| Compound | Space group | Functional | Result | measured |
|---|---|---|---|---|
| Ga3O7As | R3m | strained cells' stresses (r²SCAN) | AMSET input longitudinal modulus 249 GPa | - |
| MoCaN3 | C2/m | Boltzmann equation in r²SCAN | off-diagonal share of the lattice thermal conductivity at 300 K from r2SCAN Boltzmann transport 3.79 %; κL,max/κL,min at 300 K (r2SCAN, BTE) 1.99; r2SCAN BTE phonon thermal conductivity κph in the direction of poorest heat conduction at 300 K 4.88 W/m·K; average phonon broadening relative to mode frequency at 300 K from the BTE with the r2SCAN functional 1.93 %; r2SCAN BTE lattice thermal conductivity at 300 K, averaged over x, y and z 7.26 W/m·K; r²SCAN κl,avg at T = 300 K and grain size d = 20 nm 3.49 W/m·K | - |
| CuGdO3 | R-3c | r²SCAN+U | volume 10.9 Å³ per atom | - |
| tetragonal silicon disulfide | I-42d | DD-r²SCANH | smallest vertical gap relative to the band gap Eg, both from DD-r2SCANH 0.12 eV | - |
| TaRhGa | P-62m | r²SCAN+rVV10 | K0 225 GPa | - |
| Hf2Y2O5Se2 | I4/mmm | r2SCAN meta-GGA | E_f -3.32 eV/atom | - |
| ScB3O6 | C2 | r2SCAN meta-GGA | mass density 2.51 g/cm3; E_hull (compound itself excluded from the hull) 42 meV atom⁻¹; cohesive energy 6.84 eV/atom | - |
| YCsTe4 | P4/nbm | r²SCAN+rVV10 | magnetic moment per atom 0.00 μB per atom | - |
| calcium molybdate | C2/m | HSE06 hybrid DFT | calculated smallest direct band-gap energy Eg,dir 5.67 eV; mass density 3.28 g/cm3; E_hull (compound itself excluded from the hull) 25 meV atom⁻¹ | CaMoO4 (powellite, I41/a): density = 4.23 g/cm³; CaMoO4 (tetragonal scheelite, I41/a): band gap = 3.79 eV (powder, UV-vis diffuse reflectance) |
| PZT 20/80 | Cmm2 | r2SCAN meta-GGA | ε∞ (r2SCAN) 6.13 | - |
| Pt4Dy3La2 | P2_1/c | r2SCAN meta-GGA | volume 24.3 Å³ per atom | - |
| barium tetratitanate | Pmmn | a fit to the RPA's screening (on r²SCAN's bands) | screening parameter μ 1.39 Å⁻¹ | - |